Simulation summary

Formula & Space group & System & Functional & Remark & Result & observed \\
\hline
tetragonal ordered Hf$_{0.25}$Zr$_{0.75}$Se$_{2}$ & P-4m2 & at p = 1 GPa & GFN1-xTB (tight binding) & - & volume 23.8 A^3/atom & - \\
anhydrite (CaSO$_{4}$) & - & +1.6% [100] uniaxial strain, lateral dimensions fixed & DFT-PBEsol & - & computed smallest direct gap 6.488 eV & - \\
HfZrO4 & P4/mmm & - & DFT-r2SCAN & - & wavenumber of the lowest-lying optical phonon at the Brillouin zone centre (negative if imaginary) -232.6 1/cm; ε$_{∞}$ (isotropic average) 5.117; isotropically averaged refractive index n(λ → ∞) 2.262; n$_{e}$ − n$_{o}$ 0.000 & - \\
rhombohedral ordered In$_{0.5}$Ga$_{0.5}$As$_{0.5}$Sb$_{0.5}$ & R3m & ε$_{biax}$ = +1.5% in the (0001) plane & DFT-PBE & - & strain energy E$_{s}$ 4.104 meV atom⁻¹; avg. in-plane stress (+ = tension) 1.484 GPa & - \\
2H-BaMnO3 & P63/mmc & no spin & DFT-PBEsol & - & a-axis lattice constant 5.635 Å; unit-cell parameter c 4.722 Å; ρ 6.144 g/cm^3; mean distance to the closest neighbouring atom 2.064 Å & BaMnO3 (P63/mmc): a = 5.7, c = 4.816 Å (295 K, powder X-ray diffraction); BaMnO3 (β, hexagonal, P63/mmc): density = 6.11 g/cm³ (X-ray density) \\
rhombohedral Cr1 F6 Sn1 & R-3 & - & DFT-PBEsol & - & net spin moment 0.46 μB/atom & - \\
hexagonal ordered Ga$_{0.25}$Sc$_{0.75}$N & P-6m2 & - & DFT-HSE06 & - & computed VBM–CBM gap 2.30 eV & - \\
orthorhombic In1 Sb1 & Pmmn & - & DFT-PBEsol & - & density of states N(E) averaged over approximately E$_{F}$ ± 0.4 eV 0.422 states/eV per atom & - \\
hexagonal B2 Mn1 & P6/mmm & - & DFT-PBEsol & - & density of states N(E) averaged over approximately E$_{F}$ ± 0.4 eV 0.270 states/eV per atom; largest local spin magnetic moment μ$_{spin}$ 2.172 Bohr magnetons & ordered moment = 2.6 μB (powder, for Mn, neutron diffraction) \\
tetragonal Fe1 Mn1 Ni2 & P4/mmm & - & DFT-r2SCAN & doubtful: it includes the strain energy of another functional's geometry & ΔH$_{f}$ -0.05 eV/atom & - \\
InGa3Se4 & P3m1 & - & HSE06@PBE & - & computed VBM–CBM gap 1.23 eV & - \\
rhombohedral ordered Na$_{0.5}$Li$_{0.5}$TaSe$_{3}$ & R32 & - & DFT-PBEsol & - & ρ 6.324 g/cm^3; mean distance to the closest neighbouring atom 2.555 Å; a-axis lattice constant 6.844 Å; unit-cell parameter c 16.81 Å; d$_{avg}$ (Se site to first-shell neighbours) 2.542 Å & - \\
orthorhombic C1 Fe2 Te1 & Pmc2$_{1}$ & - & DFT-PBEsol & - & density of states N(E) averaged over approximately E$_{F}$ ± 0.2 eV 0.798 states/eV per atom; spin polarization ratio near the Fermi energy -44.48 %; largest local spin magnetic moment μ$_{spin}$ 0.613 Bohr magnetons & - \\
monoclinic Nb1 V1 W2 & P2/m & P2/m ordering, 50% unlike pairs & WC & - & computed VBM–CBM gap 0.00 eV & - \\
HgMnTe2 & Cm & - & DFT-PBEsol & - & volume 31.6 A^3/atom & - \\
monoclinic Au1 Ga1 S1 Te1 & Pm & - & DFT-PBE & - & density of states N(E) averaged over approximately E$_{F}$ ± 0.2 eV 0.496 states/eV per atom & - \\